Compound, Space group, experimental value, Functional, Average volume per atom [A^3/atom]
CsPSe3Te, C2/m, -, r2SCAN+rVV10, 31.9
potassium indium tungstate, P-3m1, KInW2O8 (P-3c1): volume = 17.56 Å³/atom (diffraction), r2SCAN meta-GGA, 17.8
Au2Sn2Sr3, C2/m, -, r2SCAN meta-GGA, 30.8
Bi2CdK2Sr, Pmc21, -, r2SCAN+rVV10, 34.9
Cu9Ni3Sr, C2/m, -, r2SCAN meta-GGA, 13.0
Li2N4PuSr2, C2/m, -, r2SCAN meta-GGA, 13.3
C14H4N4O2S2, P21/c, -, r2SCAN+rVV10, 11.0
Al4Ca3Si6, P-3m1, -, r2SCAN meta-GGA, 21.0
CuRu4Ta3, Pmmm, -, r2SCAN meta-GGA, 15.0
LaRb3S6Sm2, C2/m, -, r2SCAN+rVV10, 28.9
Hf2FeCoRh2Al2, P-4m2, -, r2SCAN meta-GGA, 14.5
Br3CsHg, Pm-3m, volume = 38.42 Å³/atom (diffraction), r2SCAN+rVV10, 34.2